* Rb2NaP (P63/mmc), -1.5% (0001) biaxial strain: HSE06 cell length a 5.215 angstrom, c-axis length 11.50 angstrom, ρ_calc 2.758 g/cc, mean nearest-neighbour (NN) spacing 3.264 angstrom, smallest first-neighbour distance of rubidium 3.517 angstrom, largest Rb–ligand distance in the first coordination shell 3.932 angstrom
* M-YTaO4 (C2/c), at 4.5 GPa: HSE06 cell length a 6.917 angstrom, unit cell dimension b 10.82 angstrom, c-axis length 5.018 angstrom, ρ_calc 7.766 g/cc, mean nearest-neighbour (NN) spacing 1.951 angstrom, smallest first-neighbour distance of oxygen 1.854 angstrom [measured: YTaO4 (C2/c): b = 10.922 Å (powder X-ray diffraction, on the paper's own axes); YTaO4 (phase not stated) at ambient pressure: density 7.5 g/cm³ (Nb-activated phosphor)]